Computed values

CaAl2O4 (P21)
functional: r²SCAN
formation energy: -3.33 eV per atom
expt.: CaAl2O4 (orthorhombic): formation enthalpy -2326 kJ/mol

Zn8In7BiP8S8 (R3m)
functional: B3LYP
formation energy: -0.59 eV per atom

CaGa2P2 (P63/mmc)
functional: r²SCAN+rVV10
formation energy: -0.81 eV per atom

Y8NbV7O32 (I-4)
functional: B3LYP
formation energy: -3.32 eV per atom

ZrNiIr (Imma)
functional: GGA-PBEsol
formation energy: -0.65 eV per atom

α-YAl3
functional: r²SCAN
formation energy: -0.47 eV per atom
expt.: formation enthalpy -185.6 kJ/mol (Calvet calorimetry)

orthorhombic ThSc3P4 (No. 65)
functional: r²SCAN+rVV10
formation energy: -1.68 eV per atom

Ba3SeO6 (R-3)
functional: HSE
formation energy: -2.06 eV per atom

LiMg6CrO8 (P4/mmm)
functional: HSE
formation energy: -2.64 eV per atom

ZnGeO3 (C2/c)
functional: r²SCAN
formation energy: -1.74 eV per atom

B2 MnZn
functional: r²SCAN
formation energy: -0.11 eV per atom

PrRh2Zn4 (I4/mmm)
functional: r²SCAN
formation energy: -0.43 eV per atom

tetragonal Cu2HgSiSe4 (No. 121)
functional: r²SCAN+rVV10
formation energy: -0.34 eV per atom

trigonal Mg3CuZn2Sn3 (No. 156)
functional: r²SCAN
formation energy: -0.16 eV per atom

Ni9O10 (P-1)
functional: r²SCAN
formation energy: -1.13 eV per atom

cubic RuIr7 (No. 225)
functional: r²SCAN
formation energy: -0.02 eV per atom